| Compound | Symmetry | Case | Functional | Calculated direct band gap [eV] | observed |
|---|---|---|---|---|---|
| NaBiO₂ | P6₃/mmc | - | DFT (PBE) | 1.768 | - |
| Sr₂HfZrO₆ | Amm2 | at 12 GPa | r2SCAN meta-GGA | 4.438 | - |
| B2 potassium iodide | - | - | r2SCAN meta-GGA | 4.403 | KI (Fm-3m): band gap 6.17 eV |
| ferroelectric sodium nitrite | - | - | GW (G0W0@PBE) | 6.750 | optical gap 3.14 eV (293 K) |
| wurtzite aluminum antimonide | - | (101̄0) biaxial strain, ε = -2.25% | GW (G0W0@PBE) | 1.414 | unstrained AlSb (F-43m): smallest direct gap 2.22 eV |
| YNbO4 | I41/a | on the lattice of YVO4 | HSE06 hybrid DFT | 5.804 | unstrained YNbO4 (C2/c): optical gap 4.3 eV (luminescence excitation spectrum) |
| WMo₃SSe₇ | - | free-standing 2D crystal, both in-plane lattice constants changed by -2% | PBE+SOC | 1.416 | - |
| β-Si3N4 | P63/m | +2.4% uniaxial strain along [1-100] | DFT (PBE) | 4.491 | unstrained Si3N4 (Fd-3m): band gap 5.05 eV |
| WMoSe₂Te₂ | P3m1 | +1.5% axial strain in the [112̄0] direction | HSE06 hybrid DFT | 1.532 | - |
| 3R-MoSe2 | R3m | +1.5% biaxial strain in the (0001) plane | GW (G0W0@PBEsol) | 1.815 | unstrained MoSe2 (P63/mmc): smallest direct gap 1.47 eV (single crystal, optical absorption) |
| Si₃GeO₈ | C2 | - | AM05 | 4.844 | - |
| W₂SSe₃ | P3m1 | +0.5% axial strain in the [11̄00] direction | DFT-LDA | 1.304 | - |
| CuBiO2 | P3m1 | - | GW (G0W0@PBE) | 1.474 | - |
| cubic aluminum phosphide | - | -1.5% axial strain in the [110] direction | GW (G0W0@PBE) | 4.079 | unstrained AlP (F-43m): smallest direct gap 3.6 eV (298 K) |
| In₂GaAlO₆ | Cm | (001) biaxial strain, ε = -2% | DFT-LDA | 1.427 | - |
| YSc₂AlN₄ | P2/m | - | r2SCAN0 | 2.377 | - |
| defect chalcopyrite HgAl₂Te₄ | - | at 2 GPa | HSE06 hybrid DFT | 2.148 | - |
| As4P3Cl3 | Pc | +2.25% biaxial strain in the (001) plane | PBE+D3(BJ) | 0.670 | - |
| CdZnSSe | P3m1 | - | DFT-LDA | 0.387 | Cd0.5Zn0.5S0.5Se0.5 (wurtzite, P63mc): band gap 2.45 eV (film, 300 K, optical transmission) |
| double perovskite Cs₂CuBiCl₆ | Fm3̄m | - | PW91 | 1.796 | - |
| Zr₃S₂Se₄ | - | free-standing 2D crystal | HSE06 hybrid DFT | 1.524 | - |
| W3MoSe4Te4 | Pmm2 | +1% uniaxial strain along [001] | DFT-LDA | 0.801 | - |
| In₃GaSe₃S | - | free-standing 2D crystal, both in-plane lattice constants changed by -2.4% | HSE06@PBE | 2.762 | - |
| W₂Se₃Te | P3m1 | (0001) biaxial strain, ε_∥ = +3%, ε_⊥ = 0 | DFT-LDA | 0.774 | - |
| potassium aurate (KAuO₂) | Cmcm | +2% axial strain in the [001] direction | PBE+D3 | 1.666 | - |
| orthorhombic strontium zirconate | Pnma | uniaxial ε_[010] = +1.5%, ε_⊥ = 0 | MS2 | 4.116 | - |
| GeBiInTe4 | - | sheet, -0.5% biaxial strain in its plane | PBE0 | 1.687 | - |
| sodium bismuth sulfide (NaBiS₂) | I4₁/amd | - | PBE+D3(BJ) | 0.878 | NaBiS2 (alloy, Fm-3m): band gap 1.4 eV (nanostructure, optical absorption) |
| V2MnCoAs2 | R3m | - | HSEsol | 1.124 | - |
| quartz (silica) | P3₂21 | - | optB88-vdW | 6.121 | SiO2 (P42/mnm): optical gap 8.75 eV (single crystal, 290 K, optical absorption threshold) |
| InGaSTe | Fmmm | - | HSE06 hybrid DFT | 0.571 | - |
| GaAlN2 | P3m1 | +3% biaxial strain in the (0001) plane, other dimensions held | GW (G0W0@PBEsol) | 3.334 | - |